At the r²SCAN level, BaAc₂P₂ (P4/nmm, no. 129) shows a largest atomic moment of 0.09 μB, a magnetisation of 0.01 T, a size of the spin polarisation at Fermi level of 11 % and a lead of parallel spins over the best other order of 112.7 meV per magnetic atom.
At the r²SCAN level, ordered Cs₀.₅K₀.₅Si (C2/c, no. 15) shows a net moment of 0.00 μB/atom.
According to r²SCAN, Ba₂BiH (P4/nmm, no. 129) has an electronic permittivity by r2SCAN of 8.91.
In experiments on SiAs2 (Pa-3), the volume is 18.21 Å³/atom (diffraction). According to r2SCAN+rVV10, SiAs2 (P3m1) has a volume of 22.3 Å³/atom.
According to HSE06, Cs12Cr5O16F7 (R3) has a computed band gap of 4.41 eV.
At the GGA-PBE level, TmNi₄Be₄ (I4/mmm, no. 139) shows an energy of formation of -0.40 eV/atom.
At the r²SCAN level, NaEuYF6 (P3) (remark: the magnetic order is undecided) shows a largest atomic moment of 6.77 μB, a magnetisation of 0.70 T and a lead of parallel spins over the best other order of 0.0 meV per magnetic atom.
At the r2SCAN, under hydrostatic pressure level, cubic perovskite KNiF₃ shows a bulk modulus under hydrostatic pressure of 86 GPa.
At the r2SCAN+U level, Co₄O₃(PO₄)₂ (P1̄, no. 2) shows a shear modulus of 91 GPa and a Young's modulus of 227 GPa.
At the r²SCAN level, ZnFeGaSe₄ (I4̄, no. 82) shows a largest atomic moment of 3.61 μB, a magnetisation of 0.00 T and a lead of parallel spins over the best other order of -65 meV per magnetic atom.
According to r2SCAN+rVV10, harmonic, SrAs₃ (C2/m, no. 12) has a lowest optical phonon at Γ (negative if imaginary) by r2SCAN of 50 cm⁻¹, a highest phonon at Γ without the LO shift by r2SCAN of 251 cm⁻¹, a lowest phonon among the waves that double the cell (negative if imaginary) by r2SCAN of 40 cm⁻¹, a most imaginary phonon (negative, or 0 if there is none) by r2SCAN of 0 cm⁻¹, a top of the phonon spectrum by r2SCAN of 251 cm⁻¹ and a mean phonon frequency by r2SCAN of 143 cm⁻¹.
At the GGA-PBEsol level, SmBi₃ (Pm3̄m, no. 221) (compare: mixture) (remark: 4f levels left out) shows a volume in PBEsol of 29.37 Å³ per atom and a formation energy in PBEsol of -0.463 eV per atom.
At the HSE06 level, CaBiO₂Cl (P2₁/m, no. 11) shows a net moment of 0.00 μB/atom.
At the GGA-PBE level, SrBeN₃ (P4/mbm, no. 127) shows a density of 3.43 g/cm³, a cohesive energy of 4.87 eV/atom and a states at Fermi level of 0.31 per eV per atom.
According to r²SCAN, YFe₈Si₄ (I4/mmm, no. 139) has an energy of formation of -0.27 eV/atom.
At the r2SCAN+rVV10 level, Na₂CdSe₂ (P2₁2₁2₁, no. 19) shows a net moment of 0.00 μB/atom.
According to r2SCAN+rVV10, BaV(PO₄)₂ (C2/m, no. 12) has a shear modulus of 48 GPa and a Young's modulus of 118 GPa.
According to r²SCAN, YFeB₄ (Pbam, no. 55) (remark: the magnetic order is undecided) has a largest atomic moment of 1.63 μB, a magnetisation of 0.30 T, a size of the spin polarisation at Fermi level of 33 % and a lead of parallel spins over the best other order of 0.0 meV per magnetic atom.
At the r2SCAN+rVV10 level, GdBi₃O₆ (P2/c, no. 13) shows an energy of formation of -1.94 eV/atom.
According to r²SCAN, CoRhP (P4/nmm) has a net moment of 0.00 μB/atom.
According to HSEsol, LuCuMg₃S₅ (P3m1, no. 156) has an energy of formation of -1.56 eV/atom.
At the r²SCAN level, LiScS₂ (R3̄m, no. 166) shows a computed band gap of 1.87 eV.
According to r²SCAN, Ca7N10 (C2/m) has a net moment of 0.00 μB/atom.
At the r2SCAN+rVV10 level, ZnSc₂Te₄ (Fd3̄m, no. 227) shows a volume of 29.6 Å³/atom.